Computed values

Rb3FeO3 (No. 12), Co_Fe defect, on 1 of 6 sublattice sites / DD-r2SCANH / calculated widest gap near the Fermi level 4.689 eV / calculated gap between filled and empty levels 4.689 eV / net spin moment of the cell 1 μB / largest spin moment on one atom 3.982 μB
Ga3AlNP3 (No. 156) / hybrid DFT (HSE06) / calculated widest gap near the Fermi level 0.377 eV / calculated gap between filled and empty levels 0.377 eV
Cd5HgSe4Te2 (No. 156), v_Te^× defect (next to 4 Cd), calculated in a cell of 36 atoms / hybrid DFT (HSE06) / calculated widest gap near the Fermi level 0.752 eV / calculated gap between filled and empty levels 0.752 eV
Li3TaO4 (lithium orthotantalate) (No. 217), v_Li^× defect, calculated in a cell of 32 atoms / DD-r2SCANH (remark: doubtful: the moment doesn't fit the electron count, so bands are partly filled on this k-mesh) / calculated widest gap near the Fermi level 5.635 eV / calculated gap between filled and empty levels 0.000 eV / net spin moment of the cell 0.750 μB / largest spin moment on one atom 0.222 μB [experiment: undoped Li3TaO4 (alloy, Fm-3m): band gap 4.65 eV]
β-bismuth niobate, Lu_Bi defect (6-fold site), on 1 of 4 sublattice sites / DFT (r2SCAN) / calculated widest gap near the Fermi level 2.931 eV / calculated gap between filled and empty levels 2.931 eV [experiment: undoped BiNbO4 (P-1): band gap 3.36 eV (powder, diffuse reflectance)]
Sn2GeS3Se3 (No. 156), Br_S defect (site 2 of 3), on 1 of 12 sublattice sites / HSE06+D3(BJ) / calculated widest gap near the Fermi level 0.969 eV / calculated gap between filled and empty levels 0.000 eV
NaRa2O6At (No. 225), v_O^× defect, calculated in a cell of 30 atoms / CAM-B3LYP (remark: doubtful) / calculated widest gap near the Fermi level 3.914 eV
HgCN2 (mercury(II) cyanamide) (No. 14), As_N defect (3-fold site), on 1 of 16 sublattice sites / r2SCANh / calculated widest gap near the Fermi level 2.619 eV / calculated gap between filled and empty levels 2.619 eV
Rb3BiF6 (No. 146) / hybrid DFT (HSE06) / calculated widest gap near the Fermi level 6.254 eV / calculated gap between filled and empty levels 6.254 eV
CsBeBr3 (No. 160) / RS-DDH / calculated widest gap near the Fermi level 7.100 eV / calculated gap between filled and empty levels 7.100 eV
zircon-type ScVO4 (I41/amd), P substituting for V, 1 in 6 / hybrid DFT (HSE06) / calculated widest gap near the Fermi level 4.359 eV / calculated gap between filled and empty levels 4.359 eV [experiment: undoped ScVO4 (I41/amd): optical gap 3.49 eV (77 K, lowest band of the luminescence excitation spectrum)]
LiScC2O6 (No. 148), v_O^× defect, calculated in a cell of 30 atoms / hybrid DFT (HSE06) / calculated widest gap near the Fermi level 4.267 eV / calculated gap between filled and empty levels 4.267 eV
ordered Ba0.5Ca0.5Te2 (No. 125), Sc_Ca defect, on 1 of 8 sublattice sites / hybrid DFT (HSE06) / calculated widest gap near the Fermi level 0.641 eV / calculated gap between filled and empty levels 0.000 eV
HgZn7SeTe7 (No. 6), Sb_Te defect (site 3 of 7), on 1 of 14 sublattice sites / hybrid DFT (HSE06) / calculated widest gap near the Fermi level 1.101 eV / calculated gap between filled and empty levels 0.000 eV
HfW2O8 (hafnium tungstate) (No. 164) / DD-r2SCANH / calculated widest gap near the Fermi level 6.782 eV / calculated gap between filled and empty levels 6.782 eV
Be4CoAl (F-43m), neutral Be-on-Al antisite, 48-atom cell / DFT-PBEsol / calculated widest gap near the Fermi level 0.437 eV / calculated gap between filled and empty levels 0.000 eV